First-principles data

| Crystal | Symmetry | System | Theory | Remark | Volume [Å³ per atom] | lab value |
|---|---|---|---|---|---|---|
| In4 P3 Sb1 | Amm2 | under uniaxial strain of -1.2% in the [010] direction | SevenNet-0 (machine-learned potential) | - | 28.7 | - |
| w-BN | P63mc | - | DFT (PBE) | - | 6.0 | BN (F-43m): volume = 5.91 Å³/atom (diffraction) |
| HfZrTiSe6 (hafnium zirconium titanium selenide) | R3 | - | PBE+D3(BJ) | - | 23.0 | - |
| ZrMo3S8 | Pmm2 | -1.2% biaxial strain in the (010) plane | GFN1-xTB (tight binding) | doubtful: it relaxed to a cell whose proportions differ from the given one's by over 8% | 18.3 | - |
| HfZr3S8 (hafnium zirconium sulfide) | Pm | - | DFT (PBEsol) | - | 19.6 | - |
| CrN (chromium nitride) | I4/mmm | - | MACE-MPA-0 (machine-learned potential) | - | 8.7 | CrN (Fm-3m): volume = 8.92 Å³/atom (diffraction) |
| RuCoCuAl3 | Amm2 | - | CHGNet 0.3.0 (machine-learned potential) | - | 12.8 | - |
| Cs2LiGaCl6 (cesium lithium gallium chloride) | Fm-3m | - | DFT (PBEsol) | - | 25.2 | - |
| In4 O4 S1 Se1 | P-6m2 | - | DFT-LDA | - | 14.9 | - |
| C1 Si1 | P3m1 | P = 0.5 GPa | rev-vdW-DF2 | - | 11.0 | C1 Si1 (27-layer polytype, R3m) at ambient pressure: volume = 10.34 Å³/atom (diffraction) |
| ScTi2V intermetallic | Pmm2 | - | DFT (PBE) | - | 17.8 | - |
| CaAl2Si2 (calcium aluminum silicide) | P-3m1 | (0001) plane strained biaxially by +2% | r2SCAN meta-GGA | - | 21.7 | unstrained CaAl2Si2 (P-3m1): volume = 21.11 Å³/atom (diffraction) |